{"formula": "Al3P2As", "sg": "No. 44", "case": "(010) surface plane, 5.9-Å-thick slab", "xc": "HSE06@PBE", "calculated lowest direct band-gap energy E_dir [eV]": 1.343}
{"formula": "SbBr3 (antimony tribromide)", "sg": "No. 12", "case": "2D sheet, 2-layer", "xc": "RPBE+D3", "calculated lowest direct band-gap energy E_dir [eV]": 2.446}
{"formula": "rock-salt rubidium bromide", "sg": "No. 225", "case": "(001) surface plane, 17.0-Å-thick slab", "experiment": "bulk RbBr (Fm-3m): band gap 7.5 eV (at an uncertain temperature)", "xc": "PBEsol", "calculated lowest direct band-gap energy E_dir [eV]": 4.241}
{"formula": "InAl2As2Sb", "sg": "Imm2", "case": "(100) surface, 8.4 Å film", "xc": "PBEsol", "calculated lowest direct band-gap energy E_dir [eV]": 1.108}
{"formula": "CdMgSe2", "sg": "No. 156", "xc": "HSEsol", "calculated lowest direct band-gap energy E_dir [eV]": 2.135}
{"formula": "alpha-stannous oxide", "sg": "No. 129", "case": "2D sheet, 4-layer", "experiment": "bulk SnO (P4/nmm): smallest direct gap 2.27 eV", "xc": "LDA (VWN)", "calculated lowest direct band-gap energy E_dir [eV]": 1.754}
{"formula": "Hf2ZrSe6", "sg": "C2/m", "case": "sheet, 2 layers", "xc": "HSE06@PBE", "calculated lowest direct band-gap energy E_dir [eV]": 1.368}
{"formula": "δ-GaSe", "sg": "P63mc", "experiment": "GaSe (P63mc): band gap 2.3 eV (film, 3 layers, 77 K, scanning tunnelling spectroscopy)", "xc": "PBE+D4", "calculated lowest direct band-gap energy E_dir [eV]": 0.823}
{"formula": "SnGeO4", "sg": "P21/c", "case": "(010) surface, 9.4 Å film", "xc": "PBE", "calculated lowest direct band-gap energy E_dir [eV]": 1.484}
{"formula": "Zn2CdMgO4", "sg": "No. 38", "case": "(010) surface plane, 7.9-Å-thick slab", "xc": "LDA", "remark": "doubtful: the gap is so narrow that the bands may be crossed or inverted", "calculated lowest direct band-gap energy E_dir [eV]": 0.037}
{"formula": "HfO2", "sg": "P42/nmc", "case": "(100) surface, 5.4 Å film", "experiment": "bulk HfO2 (phase not stated): smallest direct gap 5.9 eV", "xc": "HSE06@PBE", "calculated lowest direct band-gap energy E_dir [eV]": 4.289}
{"formula": "Zn2SSe", "sg": "No. 160", "case": "(11-20) surface plane, 5.8-Å-thick slab", "xc": "HSE06@PBE", "calculated lowest direct band-gap energy E_dir [eV]": 3.249}
{"formula": "ZnHg2Te3", "sg": "No. 44", "case": "(010) surface plane, 13.3-Å-thick slab", "xc": "PBEsol", "calculated lowest direct band-gap energy E_dir [eV]": 0.882}
{"formula": "Sb4Se3Te3", "sg": "Cm", "case": "sheet, 2 layers", "xc": "PBE+D3(BJ)", "calculated lowest direct band-gap energy E_dir [eV]": 0.342}
{"formula": "AlGa2PAs2", "sg": "No. 156", "case": "(11-20) surface plane, 10.0-Å-thick slab", "xc": "HSE06@PBE", "calculated lowest direct band-gap energy E_dir [eV]": 1.892}
{"formula": "α-AgGaO2", "sg": "R-3m", "experiment": "AgGaO2 (Pna21): band gap 2.2 eV (powder)", "xc": "HSE06@PBE", "calculated lowest direct band-gap energy E_dir [eV]": 3.409}
{"formula": "rutile-type ZrO2", "sg": "P42/mnm", "case": "(001) surface, 8.1 Å film", "experiment": "bulk ZrO2 (monoclinic, P21/c): smallest direct gap 5.3 eV (electron energy loss spectroscopy)", "xc": "HSE06", "calculated lowest direct band-gap energy E_dir [eV]": 4.655}
{"formula": "NaBiS2 (sodium bismuth sulfide)", "sg": "No. 166", "case": "(11-20) surface plane, 12.0-Å-thick slab", "experiment": "NaBiS2 (alloy, Fm-3m): band gap 1.4 eV (nanostructure, optical absorption)", "xc": "HSE06", "calculated lowest direct band-gap energy E_dir [eV]": 2.363}
{"formula": "RbLiS", "sg": "P4/nmm", "case": "(100) surface, 10.9 Å film", "xc": "HSE06@PBE", "calculated lowest direct band-gap energy E_dir [eV]": 3.222}
{"formula": "HfSSe", "sg": "No. 156", "case": "2D sheet, number of layers: 1", "xc": "r2SCAN+rVV10", "calculated lowest direct band-gap energy E_dir [eV]": 1.965}
{"formula": "ThTe2I2", "sg": "No. 12", "case": "2D sheet, number of layers: 1", "xc": "PBEsol", "calculated lowest direct band-gap energy E_dir [eV]": 1.468}
{"formula": "zinc-blende ZnSe", "sg": "F-43m", "case": "(110) surface, 5.9 Å film", "experiment": "bulk ZnSe (F-43m): band gap 2.58 eV (298 K, direct)", "xc": "HSE06", "calculated lowest direct band-gap energy E_dir [eV]": 3.142}
{"formula": "alpha-quartz germanium oxide", "sg": "No. 152", "experiment": "band gap 6.6 eV (hexagonal, quartz type)", "xc": "LDA", "calculated lowest direct band-gap energy E_dir [eV]": 3.369}
{"formula": "Ta2O5", "sg": "Pmmn", "experiment": "Ta2O5 (Amm2): band gap 4.0 eV (powder, diffuse reflectance)", "xc": "revTPSS", "calculated lowest direct band-gap energy E_dir [eV]": 2.966}